DFT results

MnFe₄Si₃ in Amm2, no. 38 | PBEsol, harmonic | lowest optical phonon at Γ (negative if imaginary) by PBEsol: 116 cm⁻¹ | highest phonon at Γ without the LO shift by PBEsol: 497 cm⁻¹ | lowest phonon among the waves that double the cell (negative if imaginary) by PBEsol: 79 cm⁻¹ | most imaginary phonon (negative, or 0 if there is none) by PBEsol: 0 cm⁻¹ | top of the phonon spectrum by PBEsol: 497 cm⁻¹ | mean phonon frequency by PBEsol: 265 cm⁻¹
Pd₅Ag₂Sb in I4/mmm, no. 139 | PBEsol, harmonic | lowest optical phonon at Γ (negative if imaginary) by PBEsol: 97 cm⁻¹ | highest phonon at Γ without the LO shift by PBEsol: 210 cm⁻¹ | lowest phonon among the waves that double the cell (negative if imaginary) by PBEsol: 11 cm⁻¹ | most imaginary phonon (negative, or 0 if there is none) by PBEsol: 0 cm⁻¹ | top of the phonon spectrum by PBEsol: 211 cm⁻¹ | mean phonon frequency by PBEsol: 130 cm⁻¹
Tc₂PdPt₈ in C2/m, no. 12, element: Pt | PBEsol, harmonic | lowest optical phonon at Γ (negative if imaginary) by PBEsol: 90 cm⁻¹ | highest phonon at Γ without the LO shift by PBEsol: 226 cm⁻¹ | lowest phonon among the waves that double the cell (negative if imaginary) by PBEsol: 48 cm⁻¹ | most imaginary phonon (negative, or 0 if there is none) by PBEsol: 0 cm⁻¹ | top of the phonon spectrum by PBEsol: 229 cm⁻¹ | mean phonon frequency by PBEsol: 143 cm⁻¹
Ti₃PtN in R3̄c, no. 167 | PBEsol, harmonic | lowest optical phonon at Γ (negative if imaginary) by PBEsol: -24 cm⁻¹ | highest phonon at Γ without the LO shift by PBEsol: 645 cm⁻¹ | lowest phonon among the waves that double the cell (negative if imaginary) by PBEsol: 64 cm⁻¹ | most imaginary phonon (negative, or 0 if there is none) by PBEsol: -24 cm⁻¹ | top of the phonon spectrum by PBEsol: 645 cm⁻¹
Y₂Ru₃Ge₅ in Ibam, no. 72, element: Y | PBEsol, harmonic | lowest optical phonon at Γ (negative if imaginary) by PBEsol: 28 cm⁻¹ | highest phonon at Γ without the LO shift by PBEsol: 309 cm⁻¹ | lowest phonon among the waves that double the cell (negative if imaginary) by PBEsol: 58 cm⁻¹ | most imaginary phonon (negative, or 0 if there is none) by PBEsol: 0 cm⁻¹ | top of the phonon spectrum by PBEsol: 312 cm⁻¹ | mean phonon frequency by PBEsol: 172 cm⁻¹
Hf₄NbGe₄ in Pnma, no. 62, element: Ge | PBEsol, harmonic | lowest optical phonon at Γ (negative if imaginary) by PBEsol: 53 cm⁻¹ | highest phonon at Γ without the LO shift by PBEsol: 288 cm⁻¹ | lowest phonon among the waves that double the cell (negative if imaginary) by PBEsol: 31 cm⁻¹ | most imaginary phonon (negative, or 0 if there is none) by PBEsol: 0 cm⁻¹ | top of the phonon spectrum by PBEsol: 289 cm⁻¹ | mean phonon frequency by PBEsol: 163 cm⁻¹
InAsSe in Pnma, element: In | PBEsol, harmonic (remark: relaxed again to a volume 8% smaller than its try's) | lowest optical phonon at Γ (negative if imaginary) by PBEsol: 11 cm⁻¹ | highest phonon at Γ without the LO shift by PBEsol: 254 cm⁻¹ | lowest phonon among the waves that double the cell (negative if imaginary) by PBEsol: 8 cm⁻¹ | most imaginary phonon (negative, or 0 if there is none) by PBEsol: 0 cm⁻¹ | top of the phonon spectrum by PBEsol: 254 cm⁻¹ | ratio of the lowest phonon gap's upper edge to its lower (1 if there is no gap) by PBEsol: 1.23
YGa2 in P6/mmm, element: Ga | PBEsol, harmonic | lowest optical phonon at Γ (negative if imaginary) by PBEsol: 37 cm⁻¹ | highest phonon at Γ without the LO shift by PBEsol: 274 cm⁻¹ | lowest phonon among the waves that double the cell (negative if imaginary) by PBEsol: 41 cm⁻¹ | most imaginary phonon (negative, or 0 if there is none) by PBEsol: 0 cm⁻¹ | top of the phonon spectrum by PBEsol: 283 cm⁻¹ | mean phonon frequency by PBEsol: 147 cm⁻¹
ordered GaSb₀.₂₅As₀.₇₅ in P4̄3m, no. 215, element: Sb | PBEsol, harmonic | lowest optical phonon at Γ (negative if imaginary) by PBEsol: 65 cm⁻¹ | highest phonon at Γ without the LO shift by PBEsol: 249 cm⁻¹ | lowest phonon among the waves that double the cell (negative if imaginary) by PBEsol: 50 cm⁻¹ | most imaginary phonon (negative, or 0 if there is none) by PBEsol: 0 cm⁻¹ | top of the phonon spectrum by PBEsol: 259 cm⁻¹ | mean phonon frequency by PBEsol: 166 cm⁻¹
Ti5MoN6 in C2/m | PBEsol, harmonic | lowest optical phonon at Γ (negative if imaginary) by PBEsol: -45 cm⁻¹ | highest phonon at Γ without the LO shift by PBEsol: 623 cm⁻¹ | lowest phonon among the waves that double the cell (negative if imaginary) by PBEsol: -48 cm⁻¹ | most imaginary phonon (negative, or 0 if there is none) by PBEsol: -48 cm⁻¹ | top of the phonon spectrum by PBEsol: 628 cm⁻¹
Zn3BeTe4 in P-43m, element: Te | PBEsol, harmonic | lowest optical phonon at Γ (negative if imaginary) by PBEsol: 55 cm⁻¹ | highest phonon at Γ without the LO shift by PBEsol: 427 cm⁻¹ | lowest phonon among the waves that double the cell (negative if imaginary) by PBEsol: 44 cm⁻¹ | most imaginary phonon (negative, or 0 if there is none) by PBEsol: 0 cm⁻¹ | top of the phonon spectrum by PBEsol: 435 cm⁻¹ | mean phonon frequency by PBEsol: 162 cm⁻¹
ScNbSb in I4/mmm | PBEsol, harmonic | lowest optical phonon at Γ (negative if imaginary) by PBEsol: 97 cm⁻¹ | highest phonon at Γ without the LO shift by PBEsol: 254 cm⁻¹ | lowest phonon among the waves that double the cell (negative if imaginary) by PBEsol: -43 cm⁻¹ | most imaginary phonon (negative, or 0 if there is none) by PBEsol: -43 cm⁻¹ | top of the phonon spectrum by PBEsol: 254 cm⁻¹
Sc2MoO6 in P42/mnm | PBEsol, harmonic | lowest optical phonon at Γ (negative if imaginary) by PBEsol: 52 cm⁻¹ | highest phonon at Γ without the LO shift by PBEsol: 817 cm⁻¹ | lowest phonon among the waves that double the cell (negative if imaginary) by PBEsol: 30 cm⁻¹ | most imaginary phonon (negative, or 0 if there is none) by PBEsol: 0 cm⁻¹ | top of the phonon spectrum by PBEsol: 817 cm⁻¹ | mean phonon frequency by PBEsol: 364 cm⁻¹
ScBr in R3̄m, no. 166 | PBEsol, harmonic | lowest optical phonon at Γ (negative if imaginary) by PBEsol: 55 cm⁻¹ | highest phonon at Γ without the LO shift by PBEsol: 307 cm⁻¹ | lowest phonon among the waves that double the cell (negative if imaginary) by PBEsol: 10 cm⁻¹ | most imaginary phonon (negative, or 0 if there is none) by PBEsol: 0 cm⁻¹ | top of the phonon spectrum by PBEsol: 307 cm⁻¹ | mean phonon frequency by PBEsol: 147 cm⁻¹
Ti₅CN₄ in R3̄m, no. 166 | PBEsol, harmonic | lowest optical phonon at Γ (negative if imaginary) by PBEsol: 150 cm⁻¹ | highest phonon at Γ without the LO shift by PBEsol: 680 cm⁻¹ | lowest phonon among the waves that double the cell (negative if imaginary) by PBEsol: 85 cm⁻¹ | most imaginary phonon (negative, or 0 if there is none) by PBEsol: 0 cm⁻¹ | top of the phonon spectrum by PBEsol: 700 cm⁻¹ | mean phonon frequency by PBEsol: 411 cm⁻¹
alpha-MnMoO4 in C2/m | PBEsol, harmonic | lowest optical phonon at Γ (negative if imaginary) by PBEsol: 19 cm⁻¹ | highest phonon at Γ without the LO shift by PBEsol: 890 cm⁻¹ | lowest phonon among the waves that double the cell (negative if imaginary) by PBEsol: -38 cm⁻¹ | most imaginary phonon (negative, or 0 if there is none) by PBEsol: -38 cm⁻¹ | top of the phonon spectrum by PBEsol: 929 cm⁻¹; vs lab value: highest zone-centre phonon = 944 cm⁻¹ (powder, Raman spectroscopy)